Calculated properties

crystal, symmetry, theory, result, observed
P2TeS6, R3, r2SCAN+rVV10, B/G ratio 1.98; longitudinal elastic wave velocity (vl) 3.49 km s⁻¹; transverse sound velocity 1.91 km s⁻¹; Debye-averaged speed of sound 2.13 km s⁻¹; Debye temperature θD 221 K; minimal lattice thermal conductivity (k_min) 0.49 W/(m·K), -
AgSbTe, C2/m, r2SCAN+rVV10, unscreened free-carrier plasma energy ħω_p 2.20 eV; minimum Drude plasma frequency over polarization directions 1.41 eV; energy of the lowest-lying plasmon 14.03 eV; solar absorptance of an opaque sample 52 %; daylight transmittance of a 10 nm film 18 %; spectral extent of optical hyperbolicity 0.00 eV, -
ScTi3Sb2, I4mm, r2SCAN, Sc 3d electron count per atom (filled states) 2.0; normalized first moment of the occupied Sc 3d projected density of states about EF -1.87 eV; Ti 3d electron count per atom (filled states) 3.0; normalized first moment of the occupied Ti 3d projected density of states about EF -1.43 eV; Sb 5s electron count per atom (filled states) 1.5; normalized first moment of the occupied Sb 5s projected density of states about EF -10.30 eV, -
alpha-VTeO4, -, r2SCAN+U+rVV10, volume 12.9 Å^3/atom, volume 12.78 Å³/atom (diffraction)
C11H12Cl3NO3, P-1, HSE06, calculated Eg 4.87 eV, -
Ca8PtAu2, C2/m, r2SCAN, DOS at EF 0.64 per eV per atom, -
HfMnC, P-62m, r2SCAN, shortest Mn–C bond length 2.13 angstrom; shortest Hf–C bond length 2.41 angstrom, -
Hf6O, P-31m, r2SCAN, incompressibility 136 GPa, -
Rh4Cu3, I4/mmm, r2SCAN, interband imaginary permittivity ε″ at 3 eV 14; interband imaginary permittivity ε″ at 5 eV 4.9, -
RbAgSeO4, P63, r2SCAN, O 2p electron count per atom (filled states) 4.9; occupied O 2p band centre relative to the VBM -2.91 eV, -
CaAg4Ge2, Cmmm, r2SCAN, "resistivity × MFP, worst axis 16.8 ×10⁻¹⁶ Ω m²", -
Hf4ZnGeC2, P-6m2, r2SCAN, average QTAIM atomic volume of Hf 13.6 Å³; average QTAIM atomic volume of Zn 23.3 Å³; average QTAIM atomic volume of Ge 23.1 Å³; average QTAIM atomic volume of C 13.9 Å³, -